{"formula": "Ba3ZrSn2O9", "sg": "P-3m1", "xc": "SevenNet-l3i5 (machine-learned potential)", "remark": "without LO-TO splitting", "ω_max(Γ) [1/cm]": 742}
{"formula": "InAlAsSb", "sg": "Pmm2", "case": "+1.5% biaxial strain in the (100) plane, other dimensions held", "xc": "SevenNet-0+D3(BJ) (machine-learned potential)", "remark": "without LO-TO splitting", "ω_max(Γ) [1/cm]": 306}
{"formula": "ordered In0.5Al0.5Sb", "sg": "R3m", "case": "constrained to the GaAlSb2 lattice", "xc": "PET-MAD-S 1.6 (machine-learned potential)", "remark": "without LO-TO splitting", "ω_max(Γ) [1/cm]": 339}
{"formula": "2H-Si", "experimental value": "highest zone-centre phonon = 516 cm⁻¹ (4-layer polytype, powder, Raman at room temperature)", "xc": "PBEsol", "remark": "without LO-TO splitting", "ω_max(Γ) [1/cm]": 504}